First-principles data

We ran HSE06 on AsGa$_{2}$InP$_{2}$ [P1] and found that its average distance from In to its 4 nearest neighbors is 2.562 Å. When AgHf$_{4}$Ir [P4/mmm] is calculated with r²SCAN+SOC, the calculated energy band gap is 0.00 eV. When Br$_{2}$GaI [C2/m] is calculated with rVV10, the average volume per atom is 33.7 Å³/atom. We ran HSE06 on C$_{3}$Hf$_{2}$NV$_{2}$ [Pmmm] and found that its calculated energy band gap is 0.00 eV. When CaCdGa$_{3}$ [F222] is calculated with vdW-DF3-opt2, the DOS within ~0.4 eV of E$_{F}$ is 0.249 states/eV per atom. We ran PET-MAD-S 1.6 (machine-learned potential) on rock-salt zinc oxide [Fm$\bar{3}$m] (uniaxial [001] strain of +0.75%) and found that its strain energy is 0.265 meV per atom and its uniaxial tensile stress (negative in compression) is 1.101 GPa. We ran r²SCAN on Cd$_{2}$HgSn$_{3}$Te$_{6}$ [P3m1] and found that its average volume per atom is 40.2 Å³/atom. We ran AM05 on AcCsSeTe [R3m] and found that its calculated smallest direct gap is 2.272 eV. We ran MACE-MPA-0+D3(BJ) (machine-learned potential) on BaSrZnSeO6 [F-43m] (remark: doubtful: the cell and its end members may not have kept one structure) and found that its mixing energy relative to Ba$_{2}$ZnSeO$_{6}$ and Sr$_{2}$ZnSeO$_{6}$ in the Fm$\bar{3}$m structure is 9.558 meV per atom. We ran HSE12s on HfZrS4 [C2/m] and found that its calculated energy band gap is 1.62 eV. When AlB$_{2}$P$_{3}$ [P3m1] (under 10 GPa pressure) is calculated with HSE03, the DOS within ~0.4 eV of E$_{F}$ is 0.123 states/eV per atom. When BeZn2SeS2 [P3m1] is calculated with HSE06, the calculated energy band gap is 3.14 eV. When AsGa$_{3}$N$_{2}$ [P3m1] is calculated with HSE06, the average volume per atom is 14.7 Å³/atom. When F$_{6}$Li$_{2}$MoNa [R$\bar{3}$] (uniaxial [0001] strain of -1.5%) is calculated with PBEsol, the maximum atom-resolved spin moment is 1.913 Bohr magnetons, the strain energy is 0.599 meV per atom and the uniaxial tensile stress (negative in compression) is -1.034 GPa. When GaInPSb [I212121] is calculated with HSE06, the average volume per atom is 27.1 Å³/atom. As measured, CrO2 (P42/mnm) has a highest zone-centre phonon of 682 cm⁻¹ (polarized Raman spectroscopy). We ran LDA on fluorite-type CrO2 [Fm-3m] (remark: without LO-TO splitting) and found that its ω$_{max}$(Γ) is 627 cm⁻¹. We ran HSE06 on BeHg$_{3}$S$_{4}$ [I$\bar{4}$2m] and found that its average volume per atom is 22.3 Å³/atom. When In2As2STe5 [R3m] is calculated with r²SCAN+rVV10, the frequency of the lowest Γ-point optical mode (negative values denote imaginary frequencies) is 13.17 cm⁻¹. When BBi$_{5}$Ga$_{3}$In [R3m] is calculated with r²SCAN, the heat of formation is 0.22 eV/atom. We ran r²SCAN on CHfNbSb [P6$_{3}$mc] and found that its phonon-limited basal-plane resistivity at 300 K is 21.42 micro-ohm cm, its ρ$_{c}$ (phonon-limited, 300 K) is 29.91 micro-ohm cm, its λ is 0.276 and its electron MFP at 300 K is 12.46 nm. We ran HSE06 on Ge$_{2}$Si$_{3}$Sn [I$\bar{4}$m2] (uniaxial [001] strain of -2.4%) and found that its average volume per atom is 22.8 Å³/atom. Measurements on SrTa2O6 (Pnma) find a volume of 13.12 Å³/atom (diffraction). When SrTa$_{2}$O$_{6}$ (strontium metatantalate) [P$\bar{3}$1m] is calculated with MS0, the average volume per atom is 14.5 Å³/atom. We ran AM05 on GaInSb$_{2}$ [P3m1] (remark: doubtful: it includes the strain energy of another functional's geometry) and found that its heat of formation is -0.10 eV/atom. When Pb2ZnO2I2 [C2/m] (on the lattice of Pb2CdO2I2) is calculated with r²SCAN+rVV10, the average nearest-neighbour interatomic distance is 2.386 Å and the mean bond length between the Zn site and its 2 nearest neighbours is 1.981 Å.